How well do first-principles methods describe Np3Se4 (I-43d)?

### Lattice constant a
| source | value | notes |
|---|---|---|
| DFT-PBEsol | 8.545 Å | calculated |
| expt. | 8.826 Å | diffraction |
| expt. | 8.83 Å | Th3P4 type |

### Volume
| source | value | notes |
|---|---|---|
| DFT-r2SCAN | 25.06 Å³/atom | calculated |
| MACE-MPA-0 (machine-learned potential) | 23.42 Å³/atom | calculated |
| DFT-PBEsol | 22.28 Å³/atom | calculated |
| expt. | 24.56 Å³/atom | diffraction |